DFT results

V6SnSi (Pm-3) by r2SCAN meta-GGA (remark: the magnetic order is undecided) -> maximum on-site magnetic moment 0.17 μB, volume magnetization μ0M 0.15 T, magnitude of the spin polarisation P at the Fermi energy 46 %, energy of the lowest non-ferromagnetic order relative to the ferromagnetic state 4 meV per magnetic atom
HfZr4TiSi4 (P4/m) by r2SCAN meta-GGA -> maximum on-site magnetic moment 0.84 μB, volume magnetization μ0M 0.00 T, magnitude of the spin polarisation P at the Fermi energy 0.00 %, energy of the lowest non-ferromagnetic order relative to the ferromagnetic state -35 meV per magnetic atom
Li2V2Si2O9 (Pbcn) by r2SCAN+U (remark: the magnetic order is undecided) -> maximum on-site magnetic moment 0.82 μB, volume magnetization μ0M 0.15 T, energy of the lowest non-ferromagnetic order relative to the ferromagnetic state 0.0 meV per magnetic atom
CoSi26C27 (F-43m) by r2SCAN meta-GGA -> maximum on-site magnetic moment 0.95 μB, volume magnetization μ0M 0.02 T, magnitude of the spin polarisation P at the Fermi energy 100 %, energy of the lowest non-ferromagnetic order relative to the ferromagnetic state 63 meV per magnetic atom
O3-NaTiO2 (R-3m) by r2SCAN meta-GGA (remark: the magnetic order is undecided) -> maximum on-site magnetic moment 0.67 μB, volume magnetization μ0M 0.00 T, magnitude of the spin polarisation P at the Fermi energy 0.00 %, energy of the lowest non-ferromagnetic order relative to the ferromagnetic state -2 meV per magnetic atom
Magnéli phase Ti6O11 by r2SCAN meta-GGA (remark: the magnetic order is undecided) -> maximum on-site magnetic moment 0.34 μB, volume magnetization μ0M 0.07 T, magnitude of the spin polarisation P at the Fermi energy 89 %, energy of the lowest non-ferromagnetic order relative to the ferromagnetic state 0.0 meV per magnetic atom
CuNiO2 (C2/m) by r2SCAN+U -> maximum on-site magnetic moment 1.64 μB, volume magnetization μ0M 0.00 T, energy of the lowest non-ferromagnetic order relative to the ferromagnetic state -110 meV per magnetic atom
strontium molybdate(IV) (SrMoO3) (C2/m) by r2SCAN+U -> maximum on-site magnetic moment 1.02 μB, volume magnetization μ0M 0.00 T, energy of the lowest non-ferromagnetic order relative to the ferromagnetic state -104 meV per magnetic atom
FePd2 (P-3m1) by r2SCAN meta-GGA -> maximum on-site magnetic moment 3.31 μB, volume magnetization μ0M 1.04 T, magnitude of the spin polarisation P at the Fermi energy 62 %, energy of the lowest non-ferromagnetic order relative to the ferromagnetic state 6 meV per magnetic atom
HfV3O9 (P21/c) by r2SCAN+U -> maximum on-site magnetic moment 0.68 μB, volume magnetization μ0M 0.00 T, energy of the lowest non-ferromagnetic order relative to the ferromagnetic state -1 meV per magnetic atom
YbAgGe (P-62m) by r2SCAN meta-GGA (remark: the magnetic order is undecided) -> maximum on-site magnetic moment 0.36 μB, volume magnetization μ0M 0.08 T, magnitude of the spin polarisation P at the Fermi energy 71 %, energy of the lowest non-ferromagnetic order relative to the ferromagnetic state 1 meV per magnetic atom; vs measured: ordered moment = 1.62 μB (for Yb, neutron diffraction)
MgHf2Ni9 (P4/mmm) by r2SCAN meta-GGA (remark: the magnetic order is undecided) -> maximum on-site magnetic moment 0.56 μB, volume magnetization μ0M 0.10 T, magnitude of the spin polarisation P at the Fermi energy 71 %, energy of the lowest non-ferromagnetic order relative to the ferromagnetic state 5 meV per magnetic atom
W7Mo24Fe (Fm-3m) by r2SCAN meta-GGA -> maximum on-site magnetic moment 3.02 μB, volume magnetization μ0M 0.07 T, magnitude of the spin polarisation P at the Fermi energy 12 %, energy of the lowest non-ferromagnetic order relative to the ferromagnetic state 21 meV per magnetic atom
TbHoCo4 (F-43m) by r2SCAN meta-GGA (remark: 4f moments left out) -> maximum on-site magnetic moment 1.44 μB, volume magnetization μ0M 0.51 T, magnitude of the spin polarisation P at the Fermi energy 74 %, energy of the lowest non-ferromagnetic order relative to the ferromagnetic state 33 meV per magnetic atom
Zn4Fe4CrRh3O16 (C2/m) by HSE06 hybrid DFT -> maximum on-site magnetic moment 4.05 μB, volume magnetization μ0M 0.12 T, energy of the lowest non-ferromagnetic order relative to the ferromagnetic state -13 meV per magnetic atom
Zn4Sn3MoP16O48 (P1) by PBE0 (remark: the magnetic order is undecided) -> maximum on-site magnetic moment 2.18 μB, volume magnetization μ0M 0.04 T
VMnB3 (Cmcm) by r2SCAN meta-GGA -> maximum on-site magnetic moment 2.71 μB, volume magnetization μ0M 0.00 T, magnitude of the spin polarisation P at the Fermi energy 0.00 %, energy of the lowest non-ferromagnetic order relative to the ferromagnetic state -48.3 meV per magnetic atom
Na7LiSr8Mn8H48 (Cm) by r2SCAN meta-GGA (remark: the magnetic order is undecided) -> maximum on-site magnetic moment 1.53 μB, volume magnetization μ0M 0.17 T, energy of the lowest non-ferromagnetic order relative to the ferromagnetic state -1 meV per magnetic atom
V2RuOs (Fm-3m) by r2SCAN meta-GGA -> maximum on-site magnetic moment 0.87 μB, volume magnetization μ0M 0.33 T, magnitude of the spin polarisation P at the Fermi energy 71 %, energy of the lowest non-ferromagnetic order relative to the ferromagnetic state 48 meV per magnetic atom
La3Si2O (P-1) by r2SCAN+rVV10 -> maximum on-site magnetic moment 0.03 μB, volume magnetization μ0M 0.03 T, magnitude of the spin polarisation P at the Fermi energy 33 %
LaMnSbO6 (P312) by r2SCAN+U -> maximum on-site magnetic moment 2.63 μB, volume magnetization μ0M 0.00 T, energy of the lowest non-ferromagnetic order relative to the ferromagnetic state -2 meV per magnetic atom
NbGe32Si31 (P-43m) by r2SCANh (remark: the magnetic order is undecided) -> maximum on-site magnetic moment 0.58 μB, volume magnetization μ0M 0.01 T
manganese bismuth selenide (Bi2MnSe4) (C2/m) by r2SCAN+rVV10 -> maximum on-site magnetic moment 4.38 μB, volume magnetization μ0M 0.00 T, energy of the lowest non-ferromagnetic order relative to the ferromagnetic state -14 meV per magnetic atom; vs measured: ordered moment = 3.45 μB (single crystal, for Mn, 4.2 K, single-crystal neutron diffraction)
Fe5(PO4)4 (P-1) by r2SCAN meta-GGA -> maximum on-site magnetic moment 3.65 μB, volume magnetization μ0M 0.00 T, energy of the lowest non-ferromagnetic order relative to the ferromagnetic state -35 meV per magnetic atom